[SevenNet-l3i5 (machine-learned potential)] CsKRuI6 (space group R-3m), (2,2) superlattice: enthalpy of formation = -0.9 eV atom⁻¹
[r²SCAN] TiCoPdIn (space group P4/nmm) (remark: doubtful: it includes the strain energy of another functional's geometry): enthalpy of formation = -0.4 eV atom⁻¹
[RPA@r²SCAN] NiB (space group Cmcm): enthalpy of formation = -0.2 eV atom⁻¹ [experimental value: formation enthalpy -0.24 eV/atom (orthorhombic, 298 K)]
[SevenNet-l3i5 (machine-learned potential)] MgYAu2Zn2 (space group P-3m1): enthalpy of formation = -0.6 eV atom⁻¹
[rev-vdW-DF2] ordered Ta0.5Nb0.5SeS (space group Cm), (1,1) superlattice (remark: doubtful: it includes the strain energy of another functional's geometry): enthalpy of formation = -1.0 eV atom⁻¹
[r²SCAN] ordered Ta0.5Nb0.5Au4Ag (space group P4/mmm), (1,1) superlattice: enthalpy of formation = -0.1 eV atom⁻¹
[GGA-PBEsol] Zr3CuAuIn (space group Pmma), (2,2) superlattice: enthalpy of formation = -0.4 eV atom⁻¹
[vdW-DF] SrNiAu2 (space group R3m) (remark: doubtful: it includes the strain energy of another functional's geometry): enthalpy of formation = -0.4 eV atom⁻¹
[DFT-LDA] CdI2-type ZrTe2 (remark: doubtful: it includes the strain energy of another functional's geometry): enthalpy of formation = -0.9 eV atom⁻¹ [experimental value: formation enthalpy -294.1 kJ/mol (powder, 298.15 K, fluorine combustion calorimetry)]
[SG4] Pd2AlCu (space group Pmmm), (3,3) superlattice: enthalpy of formation = -0.6 eV atom⁻¹
[AM05] Mo4AlRuN2 (space group P-6m2), (2,2) superlattice (remark: doubtful: it includes the strain energy of another functional's geometry): enthalpy of formation = -0.4 eV atom⁻¹
[r²SCAN] ordered Ta0.5Nb0.5N (space group Pmm2), (1,1) superlattice: enthalpy of formation = -1.4 eV atom⁻¹
[GGA-PBEsol] ordered LaZr0.5Ti0.5Ge (space group P-4m2): enthalpy of formation = -0.7 eV atom⁻¹
[PBEsol+D3(BJ)-ATM] SrCuAlN (space group P4/nmm): enthalpy of formation = -0.6 eV atom⁻¹
[r²SCAN] Fe6ScAlN (space group P4mm), (1,1) superlattice (remark: doubtful: it includes the strain energy of another functional's geometry): enthalpy of formation = 0.0 eV atom⁻¹
[r²SCAN] YLuBiO2 (space group Cmme), (2,2) superlattice: enthalpy of formation = -2.9 eV atom⁻¹
[DFT-LDA] Ag2ScAlO4 (space group P2/c), 2 + 2 superlattice (remark: doubtful: it includes the strain energy of another functional's geometry): enthalpy of formation = -2.4 eV atom⁻¹
[GGA-PBEsol] NbMoRu2Co2 (space group P-3m1), (2,2) superlattice: enthalpy of formation = -0.1 eV atom⁻¹
[RPA@r²SCAN] Pt2B (space group P4/mmm): enthalpy of formation = -0.1 eV atom⁻¹
[DFT-LDA] HfAuGeSi (space group P4/nmm) (remark: doubtful: it includes the strain energy of another functional's geometry): enthalpy of formation = -0.4 eV atom⁻¹
[HSE] ordered SrPt2Sn0.5Ge0.5Si (space group P-4m2), (1,1) superlattice (remark: doubtful: it includes the strain energy of another functional's geometry): enthalpy of formation = -0.9 eV atom⁻¹
[DFT-LDA] ordered Ta0.25Nb0.75Ni (space group I4mm) (remark: doubtful: it includes the strain energy of another functional's geometry): enthalpy of formation = -0.2 eV atom⁻¹
[SCAN] B2 IrAl (space group Pm-3m): enthalpy of formation = -1.2 eV atom⁻¹ [experimental value: formation enthalpy -185.5 kJ/mol (powder, direct synthesis calorimetry)]
[rev-vdW-DF2] ordered GaBiSe0.5S0.5 (space group Cm), (1,1) superlattice: enthalpy of formation = -0.3 eV atom⁻¹